Computed values

- FeGdO₃ [Pnma]: B3LYP G (polycrystalline average) 83.3 GPa, E_iso 216 GPa, Poisson's ratio (polycrystalline average) 0.299, elastic stiffness c11 284 GPa, elastic stiffness c12 137 GPa, elastic stiffness c13 129 GPa
- cubic Cu₃N: HSE06 (remark: without LO-TO splitting) highest phonon wavenumber at q = 0 (without LO–TO splitting) 660 cm^-1 [expt.: Cu3N (cubic anti-ReO3, Pm-3m): highest zone-centre phonon 629.1 cm⁻¹ (film, FTIR reflectivity and transmissivity)]
- inverse spinel Fe₂NiO₄ [Imma]: PBEsol, Reuss's bound at 300 K, on the crystal relaxed again in that bulk modulus K 184 GPa [expt.: Fe2NiO4 (spinel, Fd-3m): bulk modulus 182 GPa]
- orthorhombic K₃SbS₄: LAK calculated band gap 2.8 eV
- KBH4 [P42/nmc]: revPBE E_form -0.4 eV atom⁻¹ [expt.: KBH4 (Fm-3m): formation enthalpy -227.4 kJ/mol (298 K)]
- Sr2Bi2O5 [Pnma]: HSE06 calculated band gap 3.3 eV
- Ag₂RbSbS₄ [P3₂21], on the r2SCAN+rVV10 structure: an optimally tuned hybrid with spin-orbit coupling calculated minimum vertical gap between the valence and conduction bands 2.32 eV
- MnBr2 [P-3m1]: r2SCAN+D4 E_form -1.2 eV atom⁻¹ [expt.: formation enthalpy -379 kJ/mol (trigonal, 298 K)]